Computed values

A 2D sheet of thallium monofluoride-II (thickness of 2 layers) was studied in rev-vdW-DF2, where its CBM depth below vacuum equals 2.59 eV.
Within DFT (PBE), tetragonal LiRuSn4 (#140) is found to have a unit-cell parameter a of 6.719 angstrom and a unit cell dimension c of 11.30 angstrom. Experimentally, it has a = 6.626, c = 11.17 Å (diffraction).
A thin (001)-oriented layer of MnTe2 (manganese ditelluride) (~8 Å thick, outermost Mn replaced by Cr) was studied in DFT (r2SCAN), where its vacuum work function equals 5.09 eV.
tetragonal lanthanum carbide(001) (#139) (13.1-Å-thick slab) was studied in DFT (PBEsol), where its electronic DOS in a window of about ±0.2 eV centered on the Fermi energy equals 0.328 states/eV per atom.